* monoclinic Zn4Cd2S5Se (No. 6), Hg replacing Cd (next to 4 S), 1 out of 4: DFT-HSE06 theoretical largest eigenvalue gap in the neighborhood of the Fermi level 2.338 eV, theoretical HOMO-LUMO energy gap ΔEHL 2.338 eV
* Ga5P3Se3 (Pm): r2SCAN+D3(BJ) theoretical largest eigenvalue gap in the neighborhood of the Fermi level 1.103 eV, theoretical HOMO-LUMO energy gap ΔEHL 1.103 eV
* tetragonal SnHgCuAgS4 (No. 82), Bi replacing Sn, 1 out of 4: DFT-HSE06 theoretical largest eigenvalue gap in the neighborhood of the Fermi level 0.649 eV, theoretical HOMO-LUMO energy gap ΔEHL 0.000 eV
* antiperovskite Sr3NBi: evGW0@PBEsol theoretical largest eigenvalue gap in the neighborhood of the Fermi level 0.414 eV, theoretical HOMO-LUMO energy gap ΔEHL 0.414 eV; vs experiment: optical gap 0.89 eV (at an unstated temperature, by diffuse reflectance, on a powder)
* RhAsS (Pca21): DFT-PBEsol theoretical largest eigenvalue gap in the neighborhood of the Fermi level 1.168 eV, theoretical HOMO-LUMO energy gap ΔEHL 1.168 eV; vs experiment: RhAsS (phase not stated): band gap 1.2 eV
* Zn2SiO4-II, Be replacing Zn, 1 out of 8: r2SCAN+D3(BJ) theoretical largest eigenvalue gap in the neighborhood of the Fermi level 3.529 eV, theoretical HOMO-LUMO energy gap ΔEHL 3.529 eV; vs experiment: undoped Zn2SiO4 (willemite, R-3): band gap 5.4 eV
* rhombohedral BiBa3NaO6 (No. 167), Ag replacing Na, 1 out of 4: DFT-r2SCAN theoretical largest eigenvalue gap in the neighborhood of the Fermi level 1.897 eV, theoretical HOMO-LUMO energy gap ΔEHL 1.897 eV
* triclinic ordered In0.5Al0.5P0.5Sb0.5 (No. 1): DFT-r2SCAN theoretical largest eigenvalue gap in the neighborhood of the Fermi level 0.377 eV, theoretical HOMO-LUMO energy gap ΔEHL 0.377 eV
* rhombohedral ZnFr4P2 (No. 166): r2SCAN+D4 theoretical largest eigenvalue gap in the neighborhood of the Fermi level 0.683 eV, theoretical HOMO-LUMO energy gap ΔEHL 0.683 eV
* rock-salt CaO (No. 225), Te replacing Ca, 1 out of 16: DFT-HSE06 (remark: doubtful: the run may have ended in a false, metastable or unconverged electronic or spin state) theoretical largest eigenvalue gap in the neighborhood of the Fermi level 1.585 eV, theoretical HOMO-LUMO energy gap ΔEHL 1.585 eV, total spin magnetic moment of the cell 2 μ_B, largest atomic spin magnetic moment 0.540 μ_B; vs experiment: undoped CaO (NaCl type, Fm-3m): band gap 7.0 eV (approximate value)
* gamma-InSe (No. 160): HSE06+D3(BJ) theoretical largest eigenvalue gap in the neighborhood of the Fermi level 1.138 eV, theoretical HOMO-LUMO energy gap ΔEHL 1.138 eV; vs experiment: band gap 1.26 eV (300 K, Photoluminescence)
* hexagonal ZnCdMgO3 (No. 186), neutral Zn on the Mg site, 48-site supercell: DFT-HSE06 theoretical largest eigenvalue gap in the neighborhood of the Fermi level 2.037 eV, theoretical HOMO-LUMO energy gap ΔEHL 2.037 eV
* triclinic Nb2O5 (No. 2), Ga replacing Nb, 1 out of 8: DFT-r2SCAN theoretical largest eigenvalue gap in the neighborhood of the Fermi level 1.469 eV, theoretical HOMO-LUMO energy gap ΔEHL 0.000 eV; vs experiment: Nb2O5 (phase not stated): band gap 3.4 eV (n-type)
* zinc-blende ZnS, Te replacing S, 1 out of 16: DFT-PBEsol theoretical largest eigenvalue gap in the neighborhood of the Fermi level 1.862 eV, theoretical HOMO-LUMO energy gap ΔEHL 1.862 eV; vs experiment: undoped ZnS (zincblende, F-43m): band gap 3.85 eV (19 K, measured value quoted from literature)
* triclinic AuSbS2 (No. 2): HSE12s theoretical largest eigenvalue gap in the neighborhood of the Fermi level 1.263 eV, theoretical HOMO-LUMO energy gap ΔEHL 1.263 eV
* cubic PtCeBa2O6 (No. 225): DFT-HSE06 theoretical largest eigenvalue gap in the neighborhood of the Fermi level 3.271 eV, theoretical HOMO-LUMO energy gap ΔEHL 3.271 eV
* tetragonal TiZn2O4 (No. 95), Sn replacing Zn (6-fold site), 1 out of 8: AK13 theoretical largest eigenvalue gap in the neighborhood of the Fermi level 2.216 eV, theoretical HOMO-LUMO energy gap ΔEHL 0.000 eV; vs experiment: undoped TiZn2O4 (cubic inverse spinel, Fd-3m): optical gap 3.44 eV (direct Tauc plot, phase assigned within multiphase powder, diffuse reflectance Tauc plot)
* monoclinic ZrSnBr6 (No. 12), Sb replacing Sn, 1 out of 4: DD-RSH-CAM theoretical largest eigenvalue gap in the neighborhood of the Fermi level 2.238 eV, theoretical HOMO-LUMO energy gap ΔEHL 2.238 eV, total spin magnetic moment of the cell 1 μ_B, largest atomic spin magnetic moment 0.493 μ_B
* hexagonal La2O3, neutral interstitial Li atom, 30-site supercell: RS-DDH theoretical largest eigenvalue gap in the neighborhood of the Fermi level 3.999 eV, theoretical HOMO-LUMO energy gap ΔEHL 0.000 eV, total spin magnetic moment of the cell 1 μ_B, largest atomic spin magnetic moment 0.057 μ_B; vs experiment: undoped La2O3 (P-3m1): band gap 6.0 eV (indirect, approximate)
* Ga5AlN4As2 (Cm), neutral As vacancy (next to 2 Al and 2 Ga), 36-atom cell: DFT-HSE06 theoretical largest eigenvalue gap in the neighborhood of the Fermi level 0.398 eV, theoretical HOMO-LUMO energy gap ΔEHL 0.000 eV
* tetragonal TaLiNa2S4 (No. 111), W replacing Ta, 1 out of 4: DFT-HSE06 theoretical largest eigenvalue gap in the neighborhood of the Fermi level 2.423 eV, theoretical HOMO-LUMO energy gap ΔEHL 1.105 eV, total spin magnetic moment of the cell 1 μ_B, largest atomic spin magnetic moment 0.663 μ_B
* LiTiIrSi (F-43m): DFT-HSE06 theoretical largest eigenvalue gap in the neighborhood of the Fermi level 1.820 eV, theoretical HOMO-LUMO energy gap ΔEHL 1.820 eV
* triclinic CrW2TeO12 (No. 1), neutral O self-interstitial, 32-site supercell: GW (G0W0 from r2SCAN) theoretical largest eigenvalue gap in the neighborhood of the Fermi level 1.859 eV, theoretical HOMO-LUMO energy gap ΔEHL 1.859 eV
* Cu2HgSiS4 (Pmn21), Be substituting for Si, 1 in 4: DFT-r2SCAN theoretical largest eigenvalue gap in the neighborhood of the Fermi level 0.987 eV, theoretical HOMO-LUMO energy gap ΔEHL 0.000 eV
* Cu4Zn2Si2TeSe7 (P1), close pair: r2SCAN+rVV10+SOC (remark: doubtful: the cells may differ in a second way, such as a distortion that only some of them made, so their differences needn't come from the stated change) theoretical largest eigenvalue gap in the neighborhood of the Fermi level 0.742 eV, theoretical HOMO-LUMO energy gap ΔEHL 0.742 eV
* delafossite CuYO2 (No. 166): DFT-HSE06 theoretical largest eigenvalue gap in the neighborhood of the Fermi level 3.950 eV, theoretical HOMO-LUMO energy gap ΔEHL 3.950 eV; vs experiment: CuYO2 (phase not stated): optical gap 3.5 eV
* rhombohedral Sn2Rb2O3 (No. 166), Bi replacing Sn, 12.5% Bi doping: DFT-r2SCAN (remark: doubtful: the moment doesn't fit the electron count, so bands are partly filled on this k-mesh) theoretical largest eigenvalue gap in the neighborhood of the Fermi level 0.828 eV, theoretical HOMO-LUMO energy gap ΔEHL 0.000 eV
* trigonal Bi2Pb2S3Po2 (No. 164), neutral S vacancy (next to 3 Bi and 3 Pb), 36-site supercell: DSH (remark: doubtful) theoretical largest eigenvalue gap in the neighborhood of the Fermi level 0.254 eV
* cubic OsYRa2O6 (No. 225): PBE0-1/3 (remark: not the ground state) theoretical largest eigenvalue gap in the neighborhood of the Fermi level 3.449 eV, theoretical HOMO-LUMO energy gap ΔEHL 3.449 eV, largest atomic spin magnetic moment 1.721 μ_B
* orthorhombic Al5GaN6 (No. 38): r2SCAN0 theoretical largest eigenvalue gap in the neighborhood of the Fermi level 5.404 eV, theoretical HOMO-LUMO energy gap ΔEHL 5.404 eV
* RbCl (R3m): DFT-r2SCAN theoretical largest eigenvalue gap in the neighborhood of the Fermi level 5.398 eV, theoretical HOMO-LUMO energy gap ΔEHL 5.398 eV; vs experiment: RbCl (rocksalt, Fm-3m): band gap 8.2 eV (80 K, direct, Γ15(3/2)-Γ1 interband threshold, optical absorption)
* triclinic TlSbSe2 (No. 1): DFT (LDA) theoretical largest eigenvalue gap in the neighborhood of the Fermi level 0.538 eV, theoretical HOMO-LUMO energy gap ΔEHL 0.538 eV; vs experiment: TlSbSe2 (monoclinic, P21): band gap 0.82 eV (single crystal)